{"compound": "BaSrMg₂In₆", "space_group": "C222", "method": "HSE06 hybrid DFT", "theoretical band gap [eV]": 0.00}
{"compound": "C2H2N2S", "space_group": "Pnma", "method": "rVV10", "electron effective mass m* [m0]": 1.84}
{"compound": "BaAg₂PbSSe₃", "space_group": "Cm", "method": "MACE-MPA-0 (machine-learned potential)", "formation enthalpy [eV per atom]": -0.62}
{"compound": "PuAl₃", "space_group": "Pm3̄m", "method": "r2SCAN-L", "remark": "not the ground state; doubtful", "formation enthalpy [eV per atom]": -0.40, "expt.": "PuAl3 (9-layer polytype, R-3m): formation enthalpy = -180.7 kJ/mol (solution calorimetry)"}